With optB88-vdW, we obtain for GeBi2Te4 (R-3m) a V/N of 33.4 Å³/atom. Measurements on it find a volume of 29.61 Å³/atom (diffraction). With PBE, we obtain for CdZn2Sc2O6 (R3m) a V/N of 13.2 Å³/atom.